Simulation summary

Crystal	Symmetry	Case	experiment	Theory	Remark	Calculated E<sub>g</sub> [eV]
Co2Pt2Cu3	C2/m	+1.5% biaxial strain in the (001) plane	-	DFT-PBEsol	-	0.00
Hf<sub>3</sub>Fe	P4/mmm	-	-	LAK	-	0.00
Nb2SeS	Cm	-	-	LAK	-	0.00
Mn2CoGe	F-43m	at 16 GPa	-	hybrid DFT (HSE06)	-	0.00
Mg<sub>2</sub>SiS<sub>4</sub>	P-3m1	+1% uniaxial strain along [11-20]	-	hybrid DFT (HSE06)	-	3.34
HfZrI<sub>4</sub>Cl<sub>2</sub>	C2	-	-	HSE06+D3(BJ)	doubtful	0.56
Cu<sub>2</sub>ZnSiS<sub>3</sub>Te	Cm	Cm order with 50% unlike pairs	-	hybrid DFT (HSE06)	-	1.89
PbRuO3	Pnma	at 2 GPa	-	hybrid DFT (HSE06)	-	0.00
GeSiO4	Cmmm	-	-	hybrid DFT (HSE06)	-	5.12
mercury(I) fluoride	I4/mmm	-	-	HSE06+D3(BJ)	-	1.91
SrRu2Se6	P-31m	-	-	optB88-vdW	-	0.00
Sc<sub>2</sub>Fe<sub>2</sub>CSn<sub>2</sub>	C2/m	spins alternating (010) planes	-	MVS	-	0.00
magnesium metasilicate post-perovskite	Cmcm	-2% biaxial strain in the (001) plane	unstrained MgSiO3 (enstatite, Pbca): band gap 8.8 eV (300 K, normal-incidence specular reflectance)	DFT-PBEsol	-	5.29
La<sub>4</sub>Zr<sub>3</sub>TiBi<sub>2</sub>Sb<sub>2</sub>	C2	-	-	HSE12s	-	0.00
tin(II) selenide	I4/m	-	SnSe (phase not stated): band gap 0.9 eV (indirect, bulk)	hybrid DFT (HSE06)	-	1.70
In<sub>2</sub>Ge<sub>2</sub>S<sub>7</sub>	Fd-3m	-	-	hybrid DFT (HSE06)	-	0.00
LiTaO3	P4/mbm	-	LiTaO3 (R3c): band gap 4.8 eV	DFT (LDA)	-	2.34
caesium lead iodide	Cmcm	+0.8% biaxial strain in the (001) plane	-	hybrid DFT (HSE06)	-	3.07
C<sub>6</sub>H<sub>12</sub>S<sub>2</sub>	P-1	at 1 GPa	-	HSE06+D3	-	3.33
Co<sub>2</sub>Pd<sub>5</sub>Cu	I4/mmm	-	-	PBEsol+DMFT	-	0.00
TiNiGeSi	Pmn2<sub>1</sub>	-	-	DFT-PBEsol	-	0.00
antiperovskite Ti<sub>3</sub>InN	-	+2.4% biaxial strain in the (111) plane, other dimensions held	-	hybrid DFT (HSE06)	-	0.00
MgCu2Zn3Si2	P3m1	-	-	hybrid DFT (HSE06)	-	0.00
SnTiO<sub>3</sub>	I4/m	-	SnTiO3 (R-3): band gap 1.82 eV (powder, diffuse reflectance)	MS0	-	1.55